Simulation summary

Calculations on Pu2Ba3O5S2 (Cmcm) with r²SCAN yield a closest Pu–O contact distance of 2.19 Å, a closest Ba–O contact distance of 2.78 Å and a closest Pu–S contact distance of 2.78 Å.
Calculations on gold-197 Mössbauer spectra of AuPdFe (Cmcm) with r²SCAN yield a nuclear quadrupole splitting of Au of -0.30 mm/s, a zz component of the Au electric-field-gradient tensor in its principal axis system of -2.72 ×10²¹ V/m² and a η_Q(Au) of 0.40.
Calculations on RbAg2SbS4 (P3221) (on the r2SCAN+rVV10 structure) with G₀W₀@PBE yield a theoretical electronic band gap of 1.84 eV.
Calculations on Ta6Mn5Co (Immm) with r2SCAN+SOC yield a MAE density of 0.015 MJ/m³ and an E_MAE of 0.016 meV per magnetic atom.
With r²SCAN, we obtain for IrMgY2O6 (P21/c) an unsigned on-site spin magnetic moment (Ir, w/ SOC) of 0.14 μB.
With r2SCAN+SOC, we obtain for Co8Y3La (R3m) a MAE density of -0.012 MJ/m³ and an E_MAE of -0.0018 meV per magnetic atom.
Calculations on a configurationally random alloy of Gd2SnRuO7 (Fd-3m) with r²SCAN yield a spin magnetisation per atom of 0.00 μB/atom.
Calculations on Au2Pt (I4/mmm) with r²SCAN yield a zz component of the Pt electric-field-gradient tensor in its principal axis system of -1.42 ×10²¹ V/m², a η_Q(Pt) of 0.00, a zz component of the Au electric-field-gradient tensor in its principal axis system of -1.47 ×10²¹ V/m², a η_Q(Au) of 0.00, an absolute value of the nuclear quadrupole coupling constant of gold of 19.4 MHz and a maximum gold nuclear quadrupole resonance (NQR) frequency of 9.71 MHz.
With r2SCAN+rVV10, we obtain for AuAgC4S4O12F12 (C2/c) a zz component of the Au electric-field-gradient tensor in its principal axis system of -12.3 ×10²¹ V/m², a η_Q(Au) of 0.48, an absolute value of the nuclear quadrupole coupling constant of gold of 162 MHz and a maximum gold nuclear quadrupole resonance (NQR) frequency of 84.1 MHz.
With vdW-DF3-opt2, we obtain for ThOTe (P4/nmm) a theoretical electronic band gap of 0.24 eV. When ThOTe (P4/nmm) is measured, the optical gap is 1.45 eV (at an unstated temperature, by optical absorption, on a single crystal).
Calculations on Mn3PSe8 (R-3m) with r2SCAN+SOC yield a manganese orbital moment m_orb for S ∥ c of 0.031 μB and an orbital moment μ_L of Mn for spins parallel to the a axis of 0.028 μB.
Calculations on CoRb2Te3O12 (R-3m) with r²SCAN yield a hull distance of 0.0 meV per atom, a cohesive energy per atom of 3.89 eV atom⁻¹, a density ρ of 5.38 g/cm3 and a formation energy with SOC of -1.263 eV atom⁻¹.
With DD-RSH-CAM, we obtain for substitutional vanadium on the Cu site in GaBeCuSe3 (Cm) a (1+/0) level relative to the valence band maximum of 2.11 eV and a donor ionization energy (1+/0) of 0.22 eV.
Calculations on AuNi3La2Sb4 (P-4m2) with r²SCAN yield an absolute value of the nuclear quadrupole coupling constant of gold of 73.6 MHz and a maximum gold nuclear quadrupole resonance (NQR) frequency of 36.8 MHz.
Calculations on PuCu2LaO2Se2 (P4mm) with r²SCAN yield a formation energy per atom of -2.10 eV atom⁻¹.
Calculations on InBiS3 (Pnma) with HSE06+SOC yield a 900 K thermoelectric power (TEP) without doping of -553 μV/K.
With r2SCAN+rVV10, we obtain for the iridium oxide (110) (rutile structure)/gold(111) interface a contact angle of 79 degrees.
Calculations on iridium-193 Mössbauer spectra of In3IrRh2Y3 (P-62m) with r²SCAN yield a nuclear quadrupole splitting of Ir of 2.43 mm/s, a zz component of the Ir electric-field-gradient tensor in its principal axis system of 15.7 ×10²¹ V/m² and a η_Q(Ir) of 0.00.
Calculations on MnNaSb (P4/nmm) with r2SCAN+SOC yield a manganese orbital moment m_orb for S ∥ c of 0.034 μB and an orbital moment μ_L of Mn for spins parallel to the a axis of 0.027 μB.
Calculations on PaNiRbS3 (Cmcm) with r2SCAN shifted to the HSE06 gap yield an α_dir(589 nm) of 20 per μm.
With r2SCAN with HSE06 band edges, we obtain for substitutional Al on the Zn site in Zn2SrO3 (Immm) (in the growth that favours it most) (remark: further charges may be stable) a defect formation energy at mid-gap of -0.39 eV.
Calculations on AgAsO4 (C2/c) with r²SCAN yield an e⁻ polaron eff. mass of 6.6 mₑ and a polaronic hole mass of 7.2 mₑ.
Calculations on Nb2AuTe4 (C2/m) with r2SCAN+rVV10 yield a zz component of the Au electric-field-gradient tensor in its principal axis system of -11.5 ×10²¹ V/m², a η_Q(Au) of 0.55, an absolute value of the nuclear quadrupole coupling constant of gold of 153 MHz and a maximum gold nuclear quadrupole resonance (NQR) frequency of 80.0 MHz.
With r²SCAN, we obtain for Y6IO12 (R-3) a closest I–O contact distance of 2.01 Å and a closest Y–O contact distance of 2.20 Å.